Simulation summary

| Compound | Symmetry | System | Method | Result | experiment |
|---|---|---|---|---|---|
| Li2SiO3 | Cmc21 | on the r2SCAN structure | r²SCAN0 | calculated band gap 8.33 eV | - |
| otavite (cadmium(II) carbonate) | - | - | HSE | calculated minimum direct energy gap 5.60 eV | - |
| alpha-calcium difluoride | - | - | vdW-DF2 | C33 156 GPa; C44 30.2 GPa; C66 30.2 GPa | C44 = 33.8 GPa (298 K, ultrasonic pulse superposition), C66 = 33.8 GPa (fluorite, single crystal) |
| orthorhombic Ag$_8$GeS$_6$ | #33 | - | r²SCAN+rVV10 | cohesive energy E$_{coh}$ 3.41 eV atom⁻¹ | - |